According to GGA-PBEsol, a neutral Al vacancy in Al3GaN4 (Pm-3m) (32-atom cell) has a mean outward shift of the defect site's first shell of neighbours of 0.115 Å and a largest shift of a host atom of 0.126 Å.

According to GGA-PBE, a sheet of InSb3S3Te3 has a mean distance to the nearest neighbour of 2.750 Å, a height between the outermost atoms of 7.126 Å, a lattice constant a of 4.128 Å, a lattice constant b of 7.164 Å and a mean distance from S to its 3 nearest neighbours of 2.731 Å.

According to Stillinger-Weber (force field), Cd<sub>6</sub>S<sub>3</sub>Te<sub>2</sub>Se (P31m, trigonal) has a transverse speed of sound in a polycrystal of 2.324 km/s and an elastic Debye temperature of 253.0 K.

At the r²SCAN level, Ga<sub>Zn</sub> (site 2 of 2) in MgZn<sub>4</sub>O<sub>5</sub> (I4/mmm, tetragonal) (substituted fraction x = 1/20) (remark: doubtful) shows a substitution energy of 0.8 eV.

According to optB88-vdW, WTaSe<sub>3</sub>Te (P3m1, trigonal) (remark: doubtful) has a density of states within about 0.4 eV of the Fermi level of 0.417 states/eV per atom.

At the GGA-PBEsol level, the (110) surface of RuRh2Co2 (I4/mmm) (7.5 Å film) shows a net moment of 0.7 μB/atom.

At the GGA-PBE level, PbAs<sub>2</sub>O<sub>6</sub> (P-31m, trigonal) (remark: doubtful) shows an energy of formation of -1.3 eV/atom.

At the r2SCAN+D3(BJ) level, HfSnSSe<sub>3</sub> (P3m1, trigonal) shows a lattice constant a of 3.747 Å and a lattice constant c of 12.26 Å.

According to GGA-PBEsol, a B31 manganese monophosphide(001) slab (5.9 Å thick layer) (remark: doubtful: it includes the strain energy of another functional's geometry) has a surface energy of 2.4 J/m2.

According to GW (G0W0 from PBE), Ga<sub>6</sub>P<sub>2</sub>As<sub>3</sub>Sb (Cm, monoclinic) has a calculated band gap of 0.9 eV.

At the GGA-PBEsol level, ZrCuSiAs (P4/nmm) shows a lattice constant a of 3.637 Å, a lattice constant c of 9.511 Å, a density of 6.804 g/cm³, a mean distance to the nearest neighbour of 2.572 Å and a shortest distance between two atoms of 2.492 Å. Experimentally, it has a = 3.674, c = 9.571 Å.

According to GGA-PBEsol, a germanium carbide(11-20) slab (R-3m, rhombohedral) (6.5 Å thick layer) has a work function of 4.7 eV.

According to MACE-MPA-0 (machine-learned potential), a TiTaO<sub>4</sub>(110) slab (I4<sub>1</sub>md, tetragonal) (7.1 Å thick layer) has a surface energy of 0.8 J/m2.

At the LAK level, an indium sesquioxide(110) slab (C2/m, monoclinic) (12.7 Å thick layer) shows an electron affinity of 4.7 eV. Measurements on In2O3 (Ia-3) find an electron affinity of 4.5 eV.

At the RPBE level, a neutral Sc vacancy in Sc3AlIn2N6 (P31m) (36-atom cell) shows a net spin moment of the cell of 3.001 μB and a largest spin moment on one atom of 0.481 μB.

At the DFT-LDA level, a sheet of HfSnSe4 (P2/m) (2 layers) shows a density of states within about 0.2 eV of the Fermi level of 0.233 states/eV per atom.